Simulation summary

TiGaAl in I4₁md, uniaxially strained by +3% along [001] / PBEsol / unit cell dimension a: 3.874 Å / cell length c: 24.84 Å / density ρ: 5.152 g/cm³ / mean nearest-neighbor separation: 2.694 Å / smallest first-neighbour distance of titanium: 2.696 Å / longest center-to-vertex distance in the Ti coordination polyhedron: 3.078 Å
Hf₂VSb₃ in Cmcm / PBE / unit cell dimension a: 3.820 Å / unit-cell edge length b: 10.04 Å / cell length c: 13.43 Å
LiPbAlBi₂ in Pmmm / LDA / unit cell dimension a: 3.432 Å / unit-cell edge length b: 4.673 Å / cell length c: 9.280 Å / density ρ: 7.352 g/cm³ / mean nearest-neighbor separation: 2.877 Å / smallest first-neighbour distance of lead: 2.899 Å
Co₄NiSi₁₀ in I4/m, ε_biax = -2.25% in the (001) plane / PBEsol / unit cell dimension a: 8.218 Å / cell length c: 5.482 Å / density ρ: 5.161 g/cm³ / mean nearest-neighbor separation: 2.287 Å / smallest first-neighbour distance of nickel: 2.313 Å / longest center-to-vertex distance in the Ni coordination polyhedron: 2.313 Å
t-HfO₂ / PBE / unit cell dimension a: 3.605 Å / cell length c: 5.229 Å / density ρ: 10.29 g/cm³; vs observed: HfO2 (tetragonal, P42/nmc): density = 10.01 g/cm³ (theoretical density)
wurtzite BP, uniaxially strained by +1.5% along [11-20] / PBE / unit cell dimension a: 3.205 Å / cell length c: 5.300 Å / density ρ: 2.918 g/cm³ / mean nearest-neighbor separation: 1.964 Å / smallest first-neighbour distance of boron: 1.964 Å / longest center-to-vertex distance in the B coordination polyhedron: 1.986 Å; vs observed: unstrained BP (sphalerite, F-43m): density = 2.97 g/cm³ (theoretical (X-ray) density)
WMoIrCoCu₄ in Amm2, ε_biax = +1% in the (001) plane / r2SCAN / unit cell dimension a: 4.309 Å / unit-cell edge length b: 5.264 Å / cell length c: 9.192 Å / density ρ: 12.51 g/cm³ / mean nearest-neighbor separation: 2.502 Å / smallest first-neighbour distance of molybdenum: 2.492 Å
MnPdGe in P-62m, spin-polarized, FM / PBE / unit cell dimension a: 6.743 Å / cell length c: 3.474 Å / density ρ: 8.521 g/cm³ / mean nearest-neighbor separation: 2.555 Å; vs observed: MnPdGe (P-62m): a = 6.639, c = 3.577 Å (diffraction)